1. tetragonal zircon BiVO$_{4}$ (1 1 0), 10.5 Å film: BLYP E$_{vac}$ − E$_{CBM}$ 4.97 eV
2. anduoite (RuAs$_{2}$), (0 1 0) slab, 12.3 Å film: DFT (PBEsol) E$_{vac}$ − E$_{CBM}$ 4.79 eV
3. cinnabar HgTe (10-10), 9.6 Å film: DFT (PBE) E$_{vac}$ − E$_{CBM}$ 4.18 eV [experiment: HgTe (F-43m): electron affinity = 5.5 eV]
4. B3 AlSb (1 1 0), 13.1 Å film: PBEsol+D3 E$_{vac}$ − E$_{CBM}$ 4.29 eV [experiment: electron affinity = 3.65 eV (single crystal, (110) face, photoelectric threshold minus gap)]
5. wurtzite InSb in P63mc, (11-20) surface, 9.1 Å film: DFT (PBE) E$_{vac}$ − E$_{CBM}$ 3.63 eV [experiment: InSb (phase not stated): electron affinity = 4.59 eV (77 K)]
6. β-PbO in No. 57, isolated sheet, 3 layers: PBE0@PBE E$_{vac}$ − E$_{CBM}$ 2.01 eV
7. wurtzite GaN (10-10) in No. 186, 8.4 Å film: DFT (r2SCAN) E$_{vac}$ − E$_{CBM}$ 4.05 eV [experiment: electron affinity = 4.06 eV ((10-10) face, scanning tunnelling spectroscopy in vacuum)]
8. Ge2Sb4Se3Te5, sheet: DFT (PBEsol) (remark: doubtful) E$_{vac}$ − E$_{CBM}$ 5.16 eV
9. double perovskite Cs$_{2}$AgInF$_{6}$ (1 1 0) in No. 225, 12.7 Å film: DFT (PBEsol) E$_{vac}$ − E$_{CBM}$ 3.91 eV
10. ordered W$_{0.5}$Mo$_{0.5}$Se$_{2}$ in No. 51, isolated sheet, 1 layer: optB88-vdW E$_{vac}$ − E$_{CBM}$ 3.88 eV
11. Bi$_{4}$Sb$_{4}$Se$_{7}$STe$_{4}$, isolated sheet: HSE06@PBE E$_{vac}$ − E$_{CBM}$ 4.43 eV
12. wurtzite AlAs in P63mc, (11-20) surface, 12.0 Å film: PBE0@PBE E$_{vac}$ − E$_{CBM}$ 3.30 eV [experiment: AlAs (zincblende, F-43m): electron affinity = 3.5 eV (298 K)]
13. α-PbF2 in Pnma, (010) surface, 7.7 Å film: DFT (PBEsol) E$_{vac}$ − E$_{CBM}$ 2.26 eV
14. LaCuOSe (1 0 0) in No. 129, 4.0 Å film: LAK E$_{vac}$ − E$_{CBM}$ 2.75 eV
15. MoSSe in Pnma, sheet, 1 layer: HSE06@PBE E$_{vac}$ − E$_{CBM}$ 3.62 eV
16. rhombohedral Bi (0001), 3.9 Å film: PBEsol+SOC E$_{vac}$ − E$_{CBM}$ 3.96 eV